We ran DFT (PBEsol) on Na2LaYSe4 in P2/m (remark: doubtful) and found that its electron band mass is 0.52 m0. We ran DFT (PBEsol) on K2SnHfSe4 in Imma (remark: doubtful: the gap is so narrow that the bands may be inverted) and found that its electron band mass is 0.51 m0. When Mg2SiGeO6 in P1 (+1.5% uniaxial strain along [001]) is calculated with DFT (PBEsol) (remark: doubtful: it relaxed to a cell whose proportions differ from the given one's by over 8%), the electron band mass is 0.37 m0. We ran TPSS on Mg3TeSe2 in Immm (remark: doubtful) and found that its electron band mass is 0.27 m0. When Hf2SnS5Se in P3m1 is calculated with r2SCAN+D3(BJ), the electron band mass is 0.52 m0. We ran r2SCAN meta-GGA on MgZn3Cd6S2Te8 in P1 and found that its electron band mass is 0.12 m0. When Mo3WTe8 in Imm2 (+1.5% biaxial strain in the (010) plane) is calculated with r2SCAN+rVV10, the electron band mass is 0.73 m0. We ran HSE06 hybrid DFT on Zn3P2O8 in P-1 (-2.25% uniaxial strain along [010]) and found that its electron band mass is 0.44 m0. When MgCdZn2S4 in I-42m (+1.5% biaxial strain in the (001) plane) is calculated with DFT (PBEsol), the electron band mass is 0.18 m0. We ran r2SCAN+D3(BJ) on Ga2Al3B3N8 in P-6m2 and found that its electron band mass is 0.83 m0. We ran SCAN on Li2SrGeSe4 in I-42m (at 1.5 GPa) and found that its electron band mass is 0.38 m0. We ran SOGGA on Rb2KAg3Bi2 in R-3m and found that its electron band mass is 0.26 m0. We ran MS1 on ScSiO in R-3m and found that its electron band mass is 0.85 m0. We ran SCAN on RuO4 (ruthenium tetraoxide) in C2/c (at 2 GPa) and found that its electron band mass is 2.35 m0. When unstrained Si (Fd-3m) is measured, the electron mass is 0.26 mₑ (a conductivity mass). When open-framework Si (Si24) in Cmcm (+0.8% uniaxial strain along [001]) is calculated with HSE06 hybrid DFT, the electron band mass is 0.29 m0. When InAlB2N4 in P3m1 is calculated with r2SCAN meta-GGA, the electron band mass is 0.46 m0. We ran DFT-LDA on Be3ZnS2Te2 in P3m1 and found that its electron band mass is 0.27 m0. We ran DFT-LDA on Ba2BiTaO6 in R-3 (+2.4% shear strain between [1-100] and [0001]) and found that its electron band mass is 0.46 m0. When Sc2Si4O11 in P-1 (at 3 GPa) is calculated with r2SCAN+rVV10, the electron band mass is 1.33 m0. When C7H5IO2 in P21 (at 3 GPa) is calculated with DFT-LDA (remark: doubtful), the electron band mass is 2.05 m0. We ran MS2 on BeP2 in P21/c (at 5 GPa) (remark: doubtful) and found that its electron band mass is 0.45 m0. When Rb2Sn2PBi in P3m1 is calculated with TASK (remark: doubtful: the gap is so narrow that the bands may be inverted), the electron band mass is 0.27 m0. When Ca3Bi2 (tricalcium dibismuthide) in R-3c is calculated with DFT (PBEsol), the electron band mass is 0.13 m0. We ran DFT (PBEsol) on Y2ScInN4 in Pmm2 and found that its electron band mass is 0.26 m0. When TlBr (Pm-3m) is measured, the electron mass is 0.5 m_e (cubic, polaron). We ran DFT (PBEsol) on CsCl-type TlBr in Pm-3m and found that its electron band mass is 0.18 m0. We ran r2SCAN+D3(BJ) on C14H8O2 in P21/c (at 0.5 GPa) and found that its electron band mass is 2.64 m0. When MgHgTe2 in Pmn21 (+1.5% uniaxial strain along [010], other dimensions held) is calculated with rSCAN, the electron band mass is 0.10 m0. When cubic CsPbBr3 in Pm-3m is calculated with HSE06 hybrid DFT, the electron band mass is 0.22 m0. When NaSbV4O12 in P-1 (+2% biaxial strain in the (001) plane) is calculated with vdW-DF-cx, the electron band mass is 3.20 m0. We ran HSE06+D3 on SO2Cl2 in Fdd2 (remark: doubtful) and found that its electron band mass is 1.78 m0. When InRhF6 in R-3 is calculated with MS2, the electron band mass is 1.46 m0. When Pb3Y2MoO9 in P-3m1 is calculated with r2SCAN meta-GGA, the electron band mass is 0.66 m0.